DFT results

Within DFT-r2SCAN, In2HfO5 (C2/c) is found to have a total magnetic moment per atom of 0.00 μB/atom.
WRuCoTe6 (C2/m, no. 12) was studied in r2SCAN+rVV10, where its heat of formation equals -0.14 eV per atom.
Within r2SCAN+U, GaFe4LiO8 (F-43m, no. 216) is found to have a volume of 10.5 A^3/atom.
Within r2SCAN+rVV10, Ta9Mn2S6 (P-62m, no. 189) is found to have a total magnetic moment per atom of 0.00 μB/atom.
Within r2SCAN+U, NiMgLa2O5 (P2_1/m, no. 11) is found to have a heat of formation of -2.97 eV per atom.
VS (Pmmn, no. 59) was studied in PBEsol+DMFT at 600 K, paramagnetic, where its largest instantaneous local magnetic moment along one axis from DMFT equals 3.02 μB, its max. long-lived local moment mz (DMFT, PM phase) equals 2.88 μB and its calculated energy gap of the paramagnetic state from dynamical mean-field theory equals 0.6 eV.
chalcopyrite ZnGeSb2 was studied in DFT-r2SCAN, where its bulk modulus equals 53 GPa.
Within DFT-r2SCAN, Nb2ScZnN5 (P4/mmm, no. 123) is found to have a total magnetic moment per atom of 0.00 μB/atom.
NiPd2F6 (P21/c) was studied in r2SCAN+U, where its site magnetic moment (max.) equals 1.74 μB, its magnetisation μ0M equals 0.00 T and its min(E_non-FM) − EFM equals -16 meV per magnetic atom.
Within DFT-r2SCAN, ZnAg2I4 (I-4, no. 82) is found to have a volume of 35.9 A^3/atom.
Within r2SCAN+rVV10, CuS2 (P2/m) is found to have a shear modulus of 30 GPa and a tensile modulus of 81 GPa.
FeBSe3 (C2/m, no. 12) was studied in DFT-r2SCAN, where its site magnetic moment (max.) equals 1.98 μB, its magnetisation μ0M equals 0.00 T and its min(E_non-FM) − EFM equals -2 meV per magnetic atom.
PdFe4Nb5 (C2/m, no. 12) was studied in DFT-PBEsol, where its site magnetic moment (max.) equals 1.62 μB, its magnetisation μ0M equals 0.35 T, its magnitude of the spin polarization at the Fermi level equals 15 % and its min(E_non-FM) − EFM equals 7 meV per magnetic atom.
LiF (P42/mnm) was studied in DFT-r2SCAN, where its total magnetic moment per atom equals 0.00 μB/atom.
Within r2SCAN+rVV10, HgCuPCl (C2/m, no. 12) is found to have a volume of 20.6 A^3/atom.
Within r2SCAN+rVV10, AuFe2As (Pnma, no. 62) is found to have a heat of formation of -0.01 eV per atom.
Within r2SCAN+U, LiBeTiF7 (Cm) is found to have a bulk modulus of 22 GPa.
Al4NiLa6SiO18 (I4/mmm, no. 139) was studied in DFT-HSE06, where its volume equals 10.8 A^3/atom.
Within DFT-r2SCAN, PdRu3 (Pmmn, no. 59) is found to have a total magnetic moment per atom of 0.00 μB/atom.
Within DFT-r2SCAN, Zr2MgYSrN5 (P3m1, no. 156) is found to have a bulk modulus of 162 GPa.
Mn3FeGe3 (C2/m) was studied in DFT-r2SCAN, where its density equals 6.96 g/cm^3, its formation energy with respect to competing phases equals 47 meV/atom, its cohesive energy of the solid equals 3.83 eV per atom and its density of states at the Fermi energy equals 0.31 per eV per atom.
As measured, AlPO4 (P3221) has an electronic permittivity of 2.32 (in the basal plane, optical value quoted from Weber's handbook). AlPO4 (Cmmm, no. 65) was studied in DFT-r2SCAN, where its electronic dielectric permittivity εel (r2SCAN meta-GGA) equals 3.29.
Measurements on TeO2 (alpha-TeO2 tetragonal, P41212) find a highest zone-centre phonon of 784 cm⁻¹ (single crystal, polarized Raman). Within a learned potential, harmonic, on a structure that the potential relaxed and DFT didn't, TeO2 (Pnma, no. 62) is found to have a MLIP-predicted lowest ω_opt(Γ) (< 0 if imaginary) of -121 cm⁻¹, a maximum phonon frequency at Γ from a machine-learned interatomic potential (no NAC) of 837 cm⁻¹, a MLIP-predicted frequency of the softest cell-doubling mode (negative for an unstable mode) of -96 cm⁻¹, a largest imaginary phonon frequency from a machine-learning potential (given as negative, 0 if none) of -121 cm⁻¹ and a MLIP maximum phonon frequency of 842 cm⁻¹.
Within DFT-r2SCAN, the (110) surface of Ca4Y2Mn3Al9 (P-3m1) is found to have a surface energy σ of 1.16 J/m^2.
SiB2CS2 (P3m1, no. 156) was studied in DFT-HSE06, where its calculated smallest valence-to-conduction band separation at the same k-point equals 3.72 eV.
SbSe3 (P2_1/m, no. 11) was studied in r2SCAN+rVV10, where its total magnetic moment per atom equals 0.00 μB/atom.
Within DFT-PBEsol, Ti6NbGa (Amm2) is found to have a heat of formation of -0.10 eV per atom.
AgCuRhTiO4 (P2/m) was studied in r2SCAN+U, where its density equals 6.13 g/cm^3, its formation energy with respect to competing phases equals 163 meV/atom and its density of states at the Fermi energy equals 0.19 per eV per atom.
Ga3Br5 (Cm, no. 8) was studied in r2SCAN+rVV10, where its volume equals 31.1 A^3/atom.
Within DFT-r2SCAN, AlSi3N5 (P6_3, no. 173) is found to have a volume of 10.4 A^3/atom.
Within DFT-r2SCAN, SnMnIr2 (Cmmm, no. 65) is found to have a heat of formation of -0.25 eV per atom.
RuTa2Si (P4_2/n, no. 86) was studied in DFT-r2SCAN, where its density equals 13.05 g/cm^3, its formation energy with respect to competing phases equals 51 meV/atom, its cohesive energy of the solid equals 7.28 eV per atom and its density of states at the Fermi energy equals 0.47 per eV per atom.